Computed values

Sr₂ZrCrO₆ (space group P4/mmm, No. 123) by PBEsol → volume 13 Å³/atom
Sr2BiNbO6 (space group Pmm2) by rVV10 → volume 17 Å³/atom
ordered In₀.₇₅Ga₀.₂₅N (space group P4̄3m, No. 215) by PBEsol → volume 14 Å³/atom
Ga4PN3 (space group P-43m), +2% biaxial strain in the (111) plane by PET-OMAD-S (machine-learned potential) → volume 14 Å³/atom
CsCl (space group Pm3̄m, No. 221), -4.5% biaxial strain in the (110) plane by MS2 → volume 33 Å³/atom; vs expt.: unstrained CsCl (Pm-3m): volume 35.04 Å³/atom (diffraction)
La2ScRuO6 (space group P4/mmm), at 3 GPa by PBEsol → volume 12 Å³/atom
Rb₂PdF₆ (space group Fm3̄m, No. 225) by SevenNet-0+D3(BJ) (machine-learned potential) → volume 18 Å³/atom; vs expt.: volume 17.48 Å³/atom (diffraction)
SrTiO₃ (space group R3m, No. 160) by vdW-DF-cx+U (remark: doubtful) → volume 12 Å³/atom; vs expt.: SrTiO3 (Pm-3m): volume 11.85 Å³/atom (diffraction)
MgRuSn₄ (space group I4/mcm, No. 140), -2.4% biaxial strain in the (001) plane by PBE → volume 22 Å³/atom; vs expt.: unstrained MgRuSn4 (I4/mcm): volume 21.21 Å³/atom (diffraction)
Ga₂Cu (space group P4/mmm, No. 123) by PBE → volume 17 Å³/atom; vs expt.: volume 15.59 Å³/atom (diffraction)
CdB₂CGe (space group Ima2, No. 46), at 9 GPa by PBEsol → volume 12 Å³/atom
HfPtSi (space group F4̄3m, No. 216) by MS2 → volume 18 Å³/atom; vs expt.: HfPtSi (Pnma): volume 15.91 Å³/atom (diffraction)
In2AlGaO6 (space group Cm), +1.5% biaxial strain in the (001) plane by PBEsol → volume 12 Å³/atom
CoSi (space group P4/mmm) by WC → volume 11 Å³/atom
Ag2PbSiO4 (space group Pmmm) by PBE+D3 → volume 13 Å³/atom
CdZrBi₂ (space group R3̄m, No. 166) by PBEsol → volume 27 Å³/atom